DFT results

crystal, space group, case, theory, remark, result, observed
Ti, P6/mmm, -1.2% uniaxial strain along [1-100], spline MEAM (force field), -, volume 17 Å³ per atom, unstrained Ti (P63/mmc): volume 17.64 Å³/atom (diffraction)
FeMn4, "I4/m, tetragonal", under 8 GPa, r2SCAN, -, net moment 0.0 μB per atom, -
SrRuHgH6, "R3m, rhombohedral", -, HSE06, without LO-TO splitting, top optical phonon 1891 cm⁻¹, -
InAl2N2P, "Cm, monoclinic", -, HSE06, -, computed band gap 0.0 eV, -